First-principles data

compound; space group; system; functional; computed band gap [eV]; measured
sodium lithium niobium oxide (Na2LiNb3O6); Cm; -; evGW@r2SCAN; 2.57; -
Pb2AsI; R-3m; -; DFT-HSE06; 0.00; -
bismuth phosphide (BiP3); R3; -; GW (G0W0 from PBEsol); 0.96; -
zirconium ruthenium boride (ZrRu3B); Pm-3m; -; HSE03+SOC; 0.00; -
lutetium tantalum selenide (LuTaSe4); C2/c; -; DFT-HSE06; 0.50; -
intermetallic IrPt3Sn8; Pm-3m; -; DFT-r2SCAN; 0.00; -
cubic Laves phase LaRh2; -; -; DFT-HSE06; 0.00; band gap 0 eV (a metal, no gap)
strontium nickel silicide (SrNi2Si2); I4/mmm; -3.6% biaxial strain in the (001) plane; PBEsol+DMFT; 0.00; -
NiAgPb4; P4/mmm; -; OFR2; 0.00; -
ordered Zn0.5Cd0.5S0.5Se0.5; Cm; at 0.5 GPa; evGW@r2SCAN; 2.60; Zn0.5Cd0.5S0.5Se0.5 (wurtzite, P63mc): band gap 2.45 eV (film, 300 K, optical transmission)
intermetallic Mg2AuAl3; R-3m; -; M06-SX; 0.00; -
Cu3Al3SeS5; P31m; -; DFT-HSE06; 0.62; -